DFT results

We ran MACE-MPA-0 (machine-learned potential) on MnCrO4 [Cmcm] (remark: not the ground state) and found that its average volume per atom is 13.7 Å3/atom. Measurements on MnCrO4 (Cmcm) find a volume of 12.84 Å³/atom (298 K, diffraction). When Cu6PdLi [P4/mmm] ((1+1) SL) is calculated with r²SCAN, the E_f is -0.06 eV/atom. We ran GGA-PBEsol on PtNiFe2V [P2/m] ((1+1) SL) (remark: doubtful) and found that its density of states N(E) averaged over approximately EF ± 0.4 eV is 1.128 states/eV per atom, its spin polarization near EF is -23.94 % and its largest local spin magnetic moment μ_spin is 2.328 μB. We ran r²SCAN on rock-salt CaO [Fm-3m] and found that its average volume per atom is 13.9 Å3/atom. Experimentally, it has a volume of 13.95 Å³/atom (298 K, diffraction). When Pt3Ni3Mo2 [R-3m] ((2+2) SL) is calculated with GGA-PBEsol, the average volume per atom is 13.4 Å3/atom. When Zr6Al2BC [Fm-3m] (1 + 1 superlattice) is calculated with r²SCAN, the crystal density is 5.448 g cm⁻³, the avg. NN distance rNN is 2.460 Å, the lattice constant a is 9.130 Å, the mean bond length at the C site for 6-fold coordination is 2.263 Å and the mean bond length at the B site for 6-fold coordination is 2.302 Å. When PtTiSi2 [Cmcm] is calculated with r2SCAN+SOC, the density of states N(E) averaged over approximately EF ± 0.4 eV is 0.317 states/eV per atom. We ran r2SCAN+rVV10 on CdMnCs2Br6 [P-6m2] ((2+2) SL) (remark: not the ground state) and found that its largest local spin magnetic moment μ_spin is 4.591 μB.